DFT results

intermetallic CuAl₈ [I4/mmm] (biaxially strained by +1% in the (001) plane) was studied in HSEsol, where its N(E) within ~0.2 eV of EF equals 0.289 states/eV per atom, its E(ε) − E(0) equals 2.140 meV per atom and its average in-plane stress (σxx + σyy)/2 (tensile > 0) equals 2.161 GPa. Within DFT-r2SCAN, Cu2ZnGeTe4 [I-4] (at 4.5 GPa) is found to have a volumetric strain of -6.779 %. Within DFT-HSE06, intermetallic NbMoPtAl₅ [Pmm2] is found to have a N(E) within ~0.2 eV of EF of 0.307 states/eV per atom. Ag2 Mn1 Sb2 Se6 [C2] (C2 ordering, 44% unlike pairs) was studied in DFT-r2SCAN, where its net magnetic moment μ equals 0.4 μB per atom. Within r2SCAN+D3(BJ), C6Cl2N2S4 [P21/c] (remark: without LO-TO splitting) is found to have a maximum zone-center phonon frequency (no LO-TO splitting) of 1566 cm-1. Within PET-MAD-S 1.6 (machine-learned potential), As1 At3 P2 Sr6 [C2/c] is found to have a B0 of 26 GPa. Within DD-r2SCANH+SOC, BeZnSeTe [Pmm2] (-3% biaxial strain in the (010) plane, other dimensions held) is found to have a calculated smallest direct gap of 2.320 eV. Cr1 H1 O3 Sr2 [Immm] was studied in DFT-HSE06 (remark: not the ground state), where its highest spin moment of any atom equals 2.390 μ_B. W₂Si (tungsten silicide) [P-31m] (biaxially strained by -2% in the (0001) plane) was studied in DFT-r2SCAN, where its N(E) within ~0.2 eV of EF equals 0.382 states/eV per atom, its E(ε) − E(0) equals 7.122 meV per atom and its average in-plane stress (σxx + σyy)/2 (tensile > 0) equals -2.807 GPa. Within DFT-PBEsol, intermetallic VFe₈ [I4/mmm] (remark: doubtful) is found to have a lattice constant a of 8.362 Å, a cell parameter along the c axis of 2.841 Å, a D_calc of 8.320 g/cm^3, an avg. NN distance rNN of 2.424 Å, a shortest center-to-vertex distance in the V coordination polyhedron of 2.432 Å and a distance from V to its farthest first-shell neighbor of 2.432 Å. In3Al2P2Sb3 [R3m] was studied in PET-OMat-S (machine-learned potential), where its polycrystalline shear modulus in the Voigt-Reuss-Hill approximation equals 25.42 GPa, its E_Hill equals 64.88 GPa, its stiffness matrix element C11 equals 84.79 GPa, its stiffness matrix element C12 equals 31.20 GPa, its stiffness matrix element C13 equals 26.58 GPa and its stiffness matrix element C33 equals 96.90 GPa. Be1 Hg1 Se4 Si1 [I-4] was studied in PET-OMAD-S (machine-learned potential), where its softest optical mode frequency at q = 0 (negative if unstable) equals 52.53 cm-1. intermetallic CrIr₂ [C2/m] was studied in PBEsol+DMFT, where its calculated bandgap energy equals 0.0 eV. Within DFT (LDA), Heusler TiCu₂Al (constrained to the TiIr₂Al lattice) is found to have a N(E) within ~0.2 eV of EF of 0.447 states/eV per atom and a ⟨vF⟩ of 4.752 10⁵ m/s. MgMoO4 [I41/a] was studied in DFT-HSE06, where its average volume per atom equals 11 A^3/atom. Measurements on MgMoO4 (C2/m) find a volume of 13.23 Å³/atom (293 K, diffraction). Within DFT-PBEsol, Cd5ZnS2Te4 [Cm] (+1.5% biaxial strain in the (001) plane) is found to have an average volume per atom of 30 A^3/atom. A sheet of MgSi12 was studied in DFT (LDA), where its work function φ equals 4.6 eV. ordered In₀.₄Ga₀.₆As [Imm2] (biaxially strained by +1% in the (001) plane) was studied in DFT-HSE06, where its calculated bandgap energy equals 0.7 eV. Experimentally, In0.4Ga0.6As (alloy, F-43m) has a band gap of 0.9 eV (polycrystal, direct, n-type, extrapolated to 0 K, optical absorption). Within DFT-HSE06, In₂Ga₂AlSb₅ (indium gallium aluminum antimonide) [C222₁] (biaxially strained by +0.5% in the (001) plane) is found to have a calculated smallest direct gap of 0.670 eV. Within MGGAC, Br1 Ca4 I1 N2 [R-3m] is found to have a calculated smallest direct gap of 2.998 eV. Within DFT (LDA), Cl1 P1 Se1 [P2₁/m] is found to have an average volume per atom of 21 A^3/atom. Within rev-vdW-DF2, CSe [Pnma] is found to have an average volume per atom of 26 A^3/atom. CsGaSe₂ (cesium gallium selenide) [C2/c] was studied in DFT-PBEsol, where its B0 equals 14 GPa. Within DFT-PBEsol, intermetallic BaRh₃Sn₂ [P6/mmm] is found to have a stiffness matrix element C33 of 249.4 GPa, a stiffness matrix element C44 of 72.33 GPa, a ν_VRH of 0.274, a longitudinal wave speed cL in a polycrystal of 4.682 km/s, an aggregate shear-wave velocity VS of 2.613 km/s and a Debye temperature derived from elastic moduli of 316.2 K. Within r2SCAN+D4, C₆H₅FN₂ [P-1] (under an applied pressure of 4.5 GPa) is found to have a calculated bandgap energy of 3.5 eV. Within DFT-r2SCAN, intermetallic Mn₃CoNi₄ [P4/mmm] (biaxially strained by +1.5% in the (001) plane) is found to have a N(E) within ~0.2 eV of EF of 0.495 states/eV per atom, a spin polarisation in the vicinity of the Fermi level of -45.06 % and a highest spin moment of any atom of 3.591 μ_B. intermetallic Co₆NiTa₂Ti₂ [P3m1] was studied in MACE-MPA-0 (machine-learned potential), where its stiffness matrix element C44 equals 38.67 GPa, its ν_VRH equals 0.371, its longitudinal wave speed cL in a polycrystal equals 5.295 km/s, its aggregate shear-wave velocity VS equals 2.398 km/s and its Debye temperature derived from elastic moduli equals 341.9 K. Within DFT-PBEsol, Br6 Hg3 Se2 Zr1 [P2₁/c] is found to have an average volume per atom of 30 A^3/atom. Experiment gives Br6 Hg3 Se2 Zr1 (P21/c) a volume of 29.88 Å³/atom (diffraction). Within DFT-r2SCAN, Y6IrO12 [R-3] (+1.5% uniaxial strain along [0001]) is found to have an average Poisson strain of -0.401 %. Sc2AgZn [Pmma] (+0.5% biaxial strain in the (001) plane) was studied in DFT-r2SCAN, where its lattice constant a equals 4.807 Å, its b-axis lattice constant equals 3.375 Å, its cell parameter along the c axis equals 9.557 Å, its D_calc equals 5.636 g/cm^3, its avg. NN distance rNN equals 2.893 Å and its shortest center-to-vertex distance in the Zn coordination polyhedron equals 2.860 Å. Within DFT-PBEsol, intermetallic CrMn₂Co [Fm-3m] ((110) plane strained biaxially by +2.4%, remaining dimensions unchanged) (remark: doubtful) is found to have an orbital magnetic moment of the most magnetic element of 0.013 μ_B, an E(ε) − E(0) of 16.67 meV per atom and an average in-plane stress (σxx + σyy)/2 (tensile > 0) of 9.661 GPa. Within PET-OMAD-S (machine-learned potential), cubic indium germanate (biaxially strained by +1.5% in the (111) plane) is found to have an E(ε) − E(0) of 3.898 meV per atom and an average in-plane stress (σxx + σyy)/2 (tensile > 0) of 3.862 GPa.